When HfNb2TiO8 (Cmm2) is calculated with GGA-PBEsol, the magnetization M is 0.13 Bohr magnetons per atom. We ran HSE on Pb2SnTiO6 (Pmm2) and found that its calculated bandgap energy is 3.43 eV. We ran PET-MAD-S 1.6 (machine-learned potential) on In2GaP2Bi (P3m1) and found that its polycrystalline shear modulus in the Voigt-Reuss-Hill approximation is 28.05 GPa, its Hill-averaged Young's modulus is 72.03 GPa, its C11 is 99.10 GPa, its C12 is 37.36 GPa, its C13 is 30.33 GPa and its C33 is 106.2 GPa. When L10 NiPt is calculated with r²SCAN, the bulk modulus B0 is 234 GPa. When zinc-blende BAs (under +1.12% shear between [110] and [001]) is calculated with r²SCAN, the calculated minimum vertical band gap is 3.300 eV. Measurements on unstrained BAs (zinc blende, F-43m) find a smallest direct gap of 4.12 eV (300 K, spectroscopic ellipsometry). We ran GGA-PBE on an ultrathin sheet of CdCl2 (remark: without LO-TO splitting) and found that its highest phonon wavenumber at q = 0 (without LO–TO splitting) is 223 cm^-1. When brookite (TiO2) is calculated with GGA-PBE, the hole effective mass (harmonic mean over directions) is 1.472 m_e. In experiments on TiO2 (anatase, I41/amd), the hole mass is 0.8 m_e (298 K). When Fe (#139) (-1.2% uniaxial deformation along [001]) is calculated with EAM (force field), the maximum zone-centre phonon frequency ω_max of the modelled cell is 258.2 cm^-1. We ran PW91 on rhombohedral Bi (+1.5% uniaxial deformation along [1-100]) and found that its strain energy is 1.089 meV/atom and its axial stress under uniaxial loading (tensile positive) is 0.651 GPa. We ran DFT-LDA on defect chalcopyrite CdIn2Te4 and found that its mean atomic volume is 32.9 A^3/atom. When it is measured, the volume is 34.10 Å³/atom (diffraction). We ran GGA-PBEsol on Sn2ZrTiO6 (P4mm) (at 4 GPa) and found that its mean atomic volume is 13.0 A^3/atom. We ran GGA-PBE on SbTe4 (P4/mcc) and found that its E_f is 0.06 eV per atom. We ran PET-OMat-S (machine-learned potential) on Al3P2As (Imm2) (-2.25% uniaxial strain along [001], other dimensions held) and found that its strain energy is 3.981 meV/atom and its axial stress under uniaxial loading (tensile positive) is -2.643 GPa. We ran B3PW91 on zinc-blende CdS (F-43m) and found that its calculated bandgap energy is 2.34 eV. Measurements on it find a band gap of 2.42 eV (sphalerite, 298 K). When OsPAs (Pmn21) (at 6 GPa) is calculated with GGA-PBE, the longest center-to-vertex distance in the Os coordination polyhedron is 2.509 Å and the relative change in volume ΔV/V0 is -2.987 %. We ran r²SCAN on VMo2NbO8 (#47) (at 3 GPa) (remark: doubtful) and found that its mean density of states in a window of roughly ±0.4 eV centred on EF is 0.577 states/eV per atom.